Nb$_{3}$Ir intermetallic (space group Pm$\bar{3}$n)
functional: RPBE
longitudinal acoustic velocity (v$_{L}$): 5.57 km/s
shear-wave speed: 3.00 km/s
Debye temperature T$_{D}$: 381 K
expt.: Debye temperature 409 K (A15)

natisite-type TiLi$_{2}$GeO$_{5}$
functional: HSEsol
a-axis length: 6.561 angstrom
lattice constant c: 4.375 angstrom
expt.: a = 6.611, c = 4.437 Å (X-ray powder diffraction)